Simulation summary

According to GGA-PBEsol, Ba3Si6N2O12 (space group P-3) has a calculated band gap of 4.65 eV. In experiments on Ba3Si6N2O12 (P-3), the optical gap is 5.25 eV (powder, Tauc plot with exponent 1/2, diffuse reflectance).
At the WC level, A15 Ta3Au (space group Pm-3n) (+3% biaxial strain in the (110) plane) shows a calculated band gap of 0.00 eV. As measured, unstrained Ta3Au (A15, Pm-3n) has a band gap of 0 eV (a metal, no gap).
At the GGA-PBE level, Sr6Ru2ZnO12 (space group C2/m) (+0.75% biaxial strain in the (001) plane) shows a calculated band gap of 0.00 eV.
At the HSE06 hybrid DFT level, a nanosheet of WSSe (biaxial strain ε_∥ = +1%) shows a calculated band gap of 2.03 eV.
At the GGA-PBE level, ordered ZnS0.8Se0.2 (space group Cm) shows a calculated band gap of 1.87 eV.
According to DFT-LDA, MnO (space group I-4m2) ((001) biaxial strain, ε = -0.75%) has a calculated band gap of 0.00 eV. Experimentally, unstrained MnO (Fm-3m) has a band gap of 3.9 eV.
At the DFT-LDA level, Ba2HfO4 (space group I4/mmm) shows a calculated band gap of 3.35 eV.
According to HSE06@PBE, Mg5ZnO6 (space group Cmmm) ((001) biaxial strain, ε = +1%) has a calculated band gap of 4.62 eV.
According to GGA-PBEsol, RbCoPBr (space group Cc) (remark: doubtful: the gap is so narrow that the bands may be crossed or inverted) has a calculated band gap of 0.04 eV.
At the r²SCAN0 level, Na3LiS4 (space group P3m1) (-1% biaxial strain in the (0001) plane) shows a calculated band gap of 3.25 eV.
At the LDA (VWN) level, B2 MnPd (space group Pm-3m) (uniaxial strain ε = -1% along [001]) shows a calculated band gap of 0.00 eV. Experimentally, unstrained MnPd (P4/mmm) has a band gap of 0 eV (metallic, no gap).
At the PBE0@PBE level, Rb2AgSbCl6 (space group Fm-3m) shows a calculated band gap of 2.93 eV.
At the r2SCAN meta-GGA level, CuCrS2 (space group R3m) shows a calculated band gap of 0.55 eV. As measured, CuCrS2 (R3m) has a band gap of 0.83 eV (nanostructure, UV-vis-NIR absorption).
At the GFN1-xTB (tight binding) level, ordered Ge0.875Si0.125C (space group P3m1) ((0001) biaxial strain, ε = -1.6%) shows a calculated band gap of 0.00 eV.
At the GGA-PBE level, a sheet of GeSe (+0.8% uniaxial strain in its plane, at right angles to a shortest lattice vector) shows a calculated band gap of 2.25 eV.
At the HSE06@PBE level, ordered Ga0.25Al0.75N (space group Pm) (under biaxial strain of +2.25% in the (001) plane, other dimensions fixed) shows a calculated band gap of 4.47 eV. As measured, Ga0.25Al0.75N (alloy, wurtzite, P63mc) has a band gap of 5.25 eV (film, 300 K, deep-UV photoluminescence).
According to GGA-PBEsol, Li2Sr6SbAsO12 (space group R-3) ((11-20) biaxial strain, ε = -0.8%) has a calculated band gap of 3.22 eV.
At the GGA-PBE level, orthorhombic BaTiO3 ((001) biaxial strain, ε = -2.4%) shows a calculated band gap of 2.10 eV. When BaTiO3 (perovskite) is measured, the band gap is 3.2 eV (approximate, undoped).
According to PBE+D3(BJ), ordered MoS0.5Se0.75Te0.75 (space group Pm) ([100] axis strained by +1.5%, remaining dimensions unchanged) has a calculated band gap of 0.00 eV.
According to HSE06 hybrid DFT, a nanosheet of MgI2 has a calculated band gap of 4.62 eV.
According to GGA-PBEsol, NaSi2N3 (space group Cmc21) (uniaxial strain ε = -2.4% along [010]) has a calculated band gap of 4.31 eV.
According to r2SCAN meta-GGA, B2 TiRu (space group Pm-3m) (uniaxial strain ε = -1.2% along [110]) has a calculated band gap of 0.00 eV. When unstrained TiRu (B2, Pm-3m) is measured, the band gap is 0 eV (a metal, no gap).
According to rVV10, CuSb2GaSe5 (space group P3m1) has a calculated band gap of 0.00 eV.
According to HSE06@PBE, ordered W0.5Mo0.5S0.5Se1.5 (space group Cm) (shear strain of +1.8% between the [010] and [100] directions) (remark: doubtful: the k-points may have missed a band edge, or a crossing of bands) has a calculated band gap of 1.23 eV.
At the SCAN level, NbW (space group Pm-3m) shows a calculated band gap of 0.00 eV.
According to LAK, ordered Cd0.5Hg0.5Te (space group R3m) (remark: doubtful: so small a gap may close between the k-points) has a calculated band gap of 0.02 eV.
According to r²SCAN+D3(BJ)-ATM, δ-GaSe ((0001) biaxial strain, ε = +2.4%) has a calculated band gap of 0.91 eV. As measured, GaSe (P63mc) has a band gap of 2.3 eV (film, 3 layers, 77 K, scanning tunnelling spectroscopy).
At the LAK level, cubic ScPb2TaO6 (space group Fm-3m) shows a calculated band gap of 3.31 eV.
At the GW (G0W0 from PBE) level, RbSnBr2I (space group P4/mmm) shows a calculated band gap of 0.88 eV.
According to HSE06@PBE, ordered HfS1.5Se0.5 (space group Cm) has a calculated band gap of 0.84 eV.
According to DFT-LDA, SnReSe4 (space group P3m1) (at 2 GPa) has a calculated band gap of 0.00 eV.
According to GGA-PBEsol, W4CS (space group I-4m2) has a calculated band gap of 0.00 eV.